Simulation summary

cubic boron nitride in F-43m was studied in vdW-DF-cx, where its energy of formation equals -1.6 eV/atom. In experiments on BN (F-43m), the formation enthalpy is -266.9 kJ/mol (powder, 298.15 K, fluorine bomb calorimetry).
tetragonal BaSrZrTiO6 in P4/n was studied in DFT-PBEsol, where its volume equals 13 Å³/atom.
tetragonal Al3PAs2 in I-4m2 ([001] axis strained uniaxially by +1.2%) was studied in GFN1-xTB (tight binding), where its energy relative to the unstrained cell equals 0.542 meV/atom and its uniaxial stress, positive in tension equals 0.685 GPa.
Within PET-MAD-S 1.6+D3(BJ) (machine-learned potential), wurtzite gallium(III) antimonide is found to have an energy of formation of -0.2 eV/atom. In experiments on GaSb (F-43m), the formation enthalpy is -9.9 kcal/mol, or -0.215 eV/atom (298 K).
monoclinic YAl3O6 in C2/m was studied in GW (G0W0@PBEsol), where its calculated band gap equals 6.8 eV.
monoclinic Cd2Hg2SeTe3 in Cm (applied [100]–[010] shear of +1.12%) was studied in DFT-PBE, where its energy relative to the unstrained cell equals 0.148 meV/atom and its shear stress equals 0.121 GPa.
Within DFT-PBE, trigonal HfZrCr4N6 in P3m1 is found to have a net moment of 0.8 μB/atom.
rhombohedral ordered ZnS0.6Se0.4 in R3m ([1-100] axis strained uniaxially by +1.2%) was studied in Stillinger-Weber (force field), where its energy relative to the unstrained cell equals 0.788 meV/atom and its uniaxial stress, positive in tension equals 1.008 GPa.
trigonal MgCdZn2O4 in P3m1 was studied in MACE-MPA-0 (machine-learned potential), where its bulk modulus equals 108 GPa.
IrSe2 in Pa-3 was studied in DFT (r2SCAN), where its density of states within about 0.4 eV of the Fermi level equals 0.704 states/eV per atom.
monoclinic MnSbO3 in C2/c (treated as non-magnetic) was studied in DFT-PBE, where its volume equals 11 Å³/atom.
Within DFT-PBEsol, Pd3Bi2Se2 in C2/m (+1% biaxial strain in the (010) plane) is found to have a longest distance from Bi to its first shell of neighbours of 3.071 Å and a strain normal to the (010) plane of -1.013 %.